Simulation summary

At the PBE level, a (11-20)-oriented Ge3SSeTe surface (P3m1, trigonal) (6.0 Å thick film) (remark: doubtful: the cells may differ in a second way, such as a distortion that only some of them made, so their differences needn't come from the stated change) shows a theoretical VBM–CBM gap of 0.49 eV.

At the HSE06@PBE level, vacancy-ordered double perovskite cesium hexaiodostannate shows a theoretical VBM–CBM gap of 0.96 eV.

According to HSEsol, Ga2In3P3As2 (R3m, rhombohedral) has a theoretical VBM–CBM gap of 0.82 eV.

According to rev-vdW-DF2, a (010)-oriented AlGaIn3P5 surface (Imm2, orthorhombic) (6.0 Å thick film) has a theoretical VBM–CBM gap of 0.31 eV.

According to PBEsol, a (110)-oriented Hg2K surface (Imma, orthorhombic) (6.5 Å thick film) has a theoretical VBM–CBM gap of 0.00 eV. Experiment gives bulk Hg2K (Imma) a band gap of 0 eV (a metal, no gap).

At the PBEsol level, a (100)-oriented GaInP2 surface (Pmn21, orthorhombic) (4.0 Å thick film) shows a theoretical VBM–CBM gap of 1.94 eV. Experiment gives bulk GaInP2 (phase not stated) a band gap of 1.8 eV.

At the HSE06@PBE level, ZnMg5S2Se3Te (Pm, monoclinic) shows a theoretical VBM–CBM gap of 2.34 eV.

According to LDA, a (111)-oriented AlSc3 surface (Pm-3m, cubic) (5.1 Å thick film) has a theoretical VBM–CBM gap of 0.00 eV.

At the r2SCAN+rVV10 level, a (110)-oriented CsCl-type FeV surface (4.0 Å thick film) (remark: doubtful) shows a theoretical VBM–CBM gap of 0.00 eV.

According to PBEsol, a (110)-oriented α-molybdenum disilicide surface (11.3 Å thick film) has a theoretical VBM–CBM gap of 0.00 eV.

According to PBEsol, a (100)-oriented InScO3 surface (C2/m, monoclinic) (17.3 Å thick film) has a theoretical VBM–CBM gap of 2.30 eV.

At the HSE06 level, a 2D sheet of bulk Janus 3R-MoSSe (layer count 2) shows a theoretical VBM–CBM gap of 1.21 eV. In experiments on MoSSe (Janus 1H monolayer, P3m1), the optical gap is 1.75 eV (monolayer, 77 K, photoluminescence).

At the r2SCAN level, the (100) face of hafnium titanate (HfTiO4) (C2/m, monoclinic) (12.1 Å thick film) shows a theoretical VBM–CBM gap of 3.42 eV. In the lab, HfTiO4 (orthorhombic, Pbcn) shows an optical gap of 3.42 eV (film, annealed, indirect allowed transition, XPS Hf:Ti 0.38:0.62, optical absorption).

According to HSE06@PBE, a (11-20)-oriented Pb3SSeTe surface (P3m1, trigonal) (8.6 Å thick film) has a theoretical VBM–CBM gap of 1.54 eV.

According to r2SCAN, a (10-10)-oriented wurtzite mercury telluride surface (15.9 Å thick film) (remark: doubtful) has a theoretical VBM–CBM gap of 0.41 eV. In the lab, bulk HgTe (phase not stated) shows a band gap of 0.0 eV (zero-gap material).

At the HSE06@PBE level, Cd6SeSTe4 (Cm, monoclinic) shows a theoretical VBM–CBM gap of 1.00 eV.

At the PBE level, Bi8PdPt3 (R-3, rhombohedral) shows a theoretical VBM–CBM gap of 0.00 eV.

According to HSEsol, a (11-20)-oriented AlInAs2 surface (P3m1, trigonal) (8.3 Å thick film) has a theoretical VBM–CBM gap of 2.11 eV.

According to PBE, a (100)-oriented In3PAs2 surface (Imm2, orthorhombic) (8.5 Å thick film) has a theoretical VBM–CBM gap of 1.04 eV. Experimentally, bulk In3PAs2 (alloy, F-43m) has a band gap of 0.7 eV (0 K, transmission edge and photoluminescence).

At the PBE0 level, Zn2CdMgSe2S2 (Cm, monoclinic) shows a theoretical VBM–CBM gap of 3.45 eV.

According to PBEsol, a (100)-oriented NbTa2C3 surface (C2/m, monoclinic) (13.3 Å thick film) has a theoretical VBM–CBM gap of 0.00 eV.

According to PW91, AuCu3-type lanthanum tristannide has a theoretical VBM–CBM gap of 0.00 eV. As measured, it has a band gap of 0 eV (a metal, no gap).

According to PBEsol, MnFe2Ni (P4mm) has a theoretical VBM–CBM gap of 0.00 eV.

According to HSE06@PBE, MoWSe2Te2 (Cm, monoclinic) has a theoretical VBM–CBM gap of 1.16 eV.

At the PBEsol level, MgCa3Se4 (Pm-3m, cubic) shows a theoretical VBM–CBM gap of 1.16 eV.

According to r2SCAN+rVV10, MoV2TaO6 (R3, rhombohedral) (remark: doubtful: the run may have ended in a false, metastable or unconverged electronic or spin state) has a theoretical VBM–CBM gap of 0.00 eV.

According to r2SCAN, the (001) face of iron(III) tantalate (FeTaO4) (P21/c, monoclinic) (7.6 Å thick film) (remark: not the ground state) has a theoretical VBM–CBM gap of 0.71 eV.

According to r2SCAN, the (11-20) surface of CdHgSSe (R3m) (8.6 Å film) has a theoretical VBM–CBM gap of 1.37 eV.

At the HSE06@PBE level, the (11-20) face of cesium dichloroiodide (CsICl2) (R-3m, rhombohedral) (15.0 Å thick film) shows a theoretical VBM–CBM gap of 3.17 eV.

At the HSE06+D3(BJ) level, the (10-10) surface of wurtzite InAs (P63mc) (7.4 Å film) shows a theoretical VBM–CBM gap of 1.46 eV. In the lab, InAs (wurtzite, P63mc) shows a band gap of 0.44 eV (nanostructure, 300 K, polarized photocurrent spectroscopy).

At the PBE level, the (010) surface of Hf2ZrCN2 (Imm2) (4.6 Å film) shows a theoretical VBM–CBM gap of 0.00 eV.

At the HSE06@PBE level, the (001) surface of ZnP2 (P41212) (18.4 Å film) shows a theoretical VBM–CBM gap of 2.13 eV. Experimentally, bulk ZnP2 (P41212) has a band gap of 2.21 eV (optical spectra).